formula & symmetry & case & theory & V/N [Å3/atom] & expt. \\
\hline
ZnFe3 & Fm-3m & - & vdW-DF-cx & 11.6 & - \\
SnPb5S5Te & P3m1 & - & rev-vdW-DF2 & 28.2 & - \\
Ti2NbRuN4 & P-6m2 & - & r2SCAN+D3(BJ)-ATM & 10.1 & - \\
C8H14O4 & P1 & at p = 1.5 GPa & rVV10 & 7.5 & C8H14O4 (P1) at ambient pressure: volume = 8.53 Å³/atom (296 K, diffraction) \\